Simulation summary

| compound | space group | case | measured | functional | remark | result |
|---|---|---|---|---|---|---|
| In2TeO | #166 | - | - | LAK | doubtful: it includes the strain energy of another functional's geometry | heat of formation -0.50 eV/atom |
| SnSi9 | R3m | - | - | DFT (r2SCAN) | - | V/N 21.4 Å³ per atom |
| Sn2Pb5Si | R3m | - | - | PET-OMAD-S (machine-learned potential) | - | V/N 36.7 Å³ per atom |
| fluorite TiO2 | - | - | TiO2 (anatase, I41/amd): hole mass 0.8 m_e (298 K) | SCAN | - | hole effective mass (harmonic mean over directions) 0.568 m_0 |
| CaMg3H8 | #71 | - | - | DFT-PBEsol | - | average electron effective mass 0.61 m_0 |
| MgZrO3 | #8 | (001) biaxial strain, ε = -2.4% | - | rigid-ion Morse (force field) | - | V/N 11.9 Å³ per atom |
| Sc4Te2Se | R-3m | - | - | DFT-PBEsol | - | density of electronic states g(E) within roughly 0.2 eV on either side of the Fermi level 1.003 states/eV per atom |
| HfSi5C6 | #156 | - | - | DFT-PBE | - | hole effective mass (harmonic mean over directions) 0.766 m_0 |
| In4Ga2PAs5 | #156 | at 3 gigapascals | - | DFT-PBEsol | - | V/N 24.8 Å³ per atom |
| In2GaAlSb4 | R3m | -0.5% uniaxial strain along [11-20] | - | DFT (LDA) | - | energy difference ΔE with respect to the unstrained lattice 0.158 meV atom⁻¹; uniaxial stress (tension positive) -0.337 GPa |
| vacancy-ordered double perovskite Cs2PtCl6 | #225 | - | - | WC | - | average electron effective mass 0.86 m_0 |
| LiH2OCl | Cmcm | - | volume 11.26 Å³/atom (173 K, diffraction) | DFT-PBE | - | V/N 11.5 Å³ per atom |
| L12 Co3Pt | - | at 10 gigapascals | - | EAM (force field) | - | frequency of the lowest Γ-point optical mode (negative values denote imaginary frequencies) 160.2 1/cm |
| HfWO5 | #107 | - | - | DFT-PBE | doubtful | hole effective mass (harmonic mean over directions) 1.639 m_0 |
| GaP | #166 | (11-20) biaxial strain, ε = -0.5% | unstrained GaP (F-43m): refractive index 3.45 (300 K); unstrained GaP (zincblende, F-43m): electronic permittivity 9.03 | DFT-PBEsol | doubtful | average high-frequency dielectric constant 12.57; n_∞ (orientational average) 3.546 |
| CSnO4 | P21 | - | - | DFT (LDA) | - | average electron effective mass 0.48 m_0 |
| FeCoB2 | Amm2 | -1% uniaxial strain along [100] | - | DFT-PBE | - | maximum distance from B to its first-shell neighbors 1.826 Å; average transverse strain 0.380 % |
| GeSi2N4 | #160 | (11-20) biaxial strain, ε = +2.4% | - | DFT (LDA) | doubtful | energy difference ΔE with respect to the unstrained lattice 21.09 meV atom⁻¹ |
| Ti4VCN4 | #160 | -1% [0001] uniaxial strain | - | DFT-PBE | - | average transverse strain 0.252 % |
| CdPb3TeSe3 | #8 | - | - | MACE-MPA-0 (machine-learned potential) | doubtful | frequency of the lowest Γ-point optical mode (negative values denote imaginary frequencies) 23.79 1/cm |
| NbP | P-6m2 | on the lattice of WP | - | DFT-PBEsol | - | density of electronic states g(E) within roughly 0.2 eV on either side of the Fermi level 0.282 states/eV per atom; mean carrier speed at the Fermi energy 3.617 10⁵ m/s; G_H 132.7 GPa; Young's modulus (Voigt–Reuss–Hill average) 344.0 GPa; C11 347.2 GPa; C12 200.9 GPa |
| h-BN | P63/mmc | -2% biaxial strain in the (0001) plane | - | DFT (LDA) | - | average electron effective mass 0.50 m_0 |
| ordered HfSnTe0.5S1.5Se2 | - | ultrathin sheet, isotropic in-plane strain of +1% | - | DFT-PBEsol | - | energy difference ΔE with respect to the unstrained lattice 1.898 meV atom⁻¹; mean in-plane 2D stress (positive = tensile) 0.702 N/m |
| wurtzite AlP | #186 | - | AlP (F-43m): band gap 2.45 eV (300 K) | PBEsol+SOC | - | calculated electronic band gap 1.82 eV |
| ordered ZnS0.5Se0.5 | #156 | (0001) biaxial strain, ε = +1.6% | - | DFT-PBEsol | - | average electron effective mass 0.13 m_0 |
| GeTi2O6 | #21 | - | - | DFT-PBE | without LO-TO splitting | highest Γ-point phonon frequency 968 1/cm |
| karrooite (MgTi2O5) | #63 | (001) biaxial strain, ε = +2% | - | DFT-PBE | - | maximum distance from Ti to its first-shell neighbors 2.224 Å; perpendicular strain ε_⊥ along the (001) normal -1.436 % |
| LiNO3 | #160 | - | - | rVV10 | - | V/N 10.9 Å³ per atom |
| CuSi3 | #187 | - | - | rSCAN | doubtful | density of electronic states g(E) within roughly 0.2 eV on either side of the Fermi level 0.343 states/eV per atom; mean carrier speed at the Fermi energy 10.42 10⁵ m/s |
| α-BiFeO3 | - | - | BiFeO3 (perovskite): saturation moment per atom 0.01 μB (in a saturating field, 5 K, weak ferromagnetism of canted antiferromagnet, epitaxial film, SQUID magnetometry) | SCAN | - | net magnetic moment μ 0.00 μB/atom |
| NiAl2 | P-3m1 | -2.4% uniaxial strain along [0001] | - | optB88-vdW | - | density of electronic states g(E) within roughly 0.2 eV on either side of the Fermi level 0.400 states/eV per atom |
| AcN | #186 | (0001) biaxial strain, ε = +1.5% | - | DFT-PBEsol | - | V/N 24.3 Å³ per atom |